{"compound": "Y₂WO₆", "space_group": "C2/c", "method": "r2SCAN", "volume [Å³ per atom]": 13, "measured": "Y2WO6 (P212121): volume 12.98 Å³/atom (diffraction)"}
{"compound": "KAlO₂", "space_group": "Pna2₁", "method": "r2SCAN", "volume [Å³ per atom]": 15, "measured": "KAlO2 (Pbca): volume 14.35 Å³/atom (300 K, diffraction)"}
{"compound": "Li₂PrBO₄", "space_group": "I4̄2m", "method": "r2SCAN", "volume [Å³ per atom]": 10}
{"compound": "Na₄RhH₅", "space_group": "I4/m", "method": "r2SCAN+rVV10", "volume [Å³ per atom]": 12}
{"compound": "Ag₂BiCu₄O₈", "space_group": "P2/c", "method": "r2SCAN", "volume [Å³ per atom]": 13}
{"compound": "Sr₃BiCuTi₃O₁₂", "space_group": "R3c", "method": "r2SCAN", "volume [Å³ per atom]": 12}
{"compound": "Magnéli phase Ti₇O₁₃", "method": "r2SCAN+U", "volume [Å³ per atom]": 11, "measured": "volume 10.52 Å³/atom (diffraction)"}
{"compound": "Cd₁₅SnGe₁₆N₃₂", "space_group": "P1", "system": "without spin polarization", "method": "r2SCANh", "volume [Å³ per atom]": 13}
{"compound": "SnTaS3", "space_group": "P-1", "method": "r2SCAN+rVV10", "volume [Å³ per atom]": 22}
{"compound": "Ta₂Ru₃", "space_group": "I4/mmm", "method": "r2SCAN", "volume [Å³ per atom]": 16}
{"compound": "CdSiP₂", "space_group": "Pna2₁", "method": "r2SCAN+rVV10", "volume [Å³ per atom]": 21}
{"compound": "Cu₂ThTe₃", "space_group": "Cmcm", "method": "r2SCAN+rVV10", "volume [Å³ per atom]": 26}
{"compound": "Mg3FeO4", "space_group": "I4/mmm", "method": "r2SCAN+U", "volume [Å³ per atom]": 10}
{"compound": "Nd₇Sc₈ThO₂₄", "space_group": "Pm", "method": "r2SCAN", "volume [Å³ per atom]": 13}
{"compound": "Ag3MgAl3S7", "space_group": "R3", "method": "r2SCAN", "volume [Å³ per atom]": 22}
{"compound": "NiPtO3", "space_group": "R3c", "method": "r2SCAN+U", "volume [Å³ per atom]": 10}
{"compound": "Ba₃PdRu₂O₉", "space_group": "P6₃/mmc", "method": "r2SCAN", "volume [Å³ per atom]": 14}
{"compound": "Pb₃Ir₂S₃", "space_group": "R3̄", "method": "r2SCAN+rVV10", "volume [Å³ per atom]": 22}
{"compound": "Cs₂Zr₄O₉", "space_group": "R3̄m", "method": "r2SCAN+rVV10", "volume [Å³ per atom]": 18}
{"compound": "MgSeO₄·2H₂O", "space_group": "R3", "method": "r2SCAN", "volume [Å³ per atom]": 10}
{"compound": "CaAu₂Te₂", "space_group": "P3̄m1", "method": "r2SCAN+rVV10", "volume [Å³ per atom]": 28}
{"compound": "BaVF7", "space_group": "Pa-3", "method": "r2SCAN", "volume [Å³ per atom]": 13}
{"compound": "W₁₂Ni₂₃", "space_group": "Pmm2", "system": "without spin polarization", "method": "r2SCAN", "volume [Å³ per atom]": 12}
{"compound": "CoPt₃As₈", "space_group": "R3̄", "method": "r2SCAN", "volume [Å³ per atom]": 17}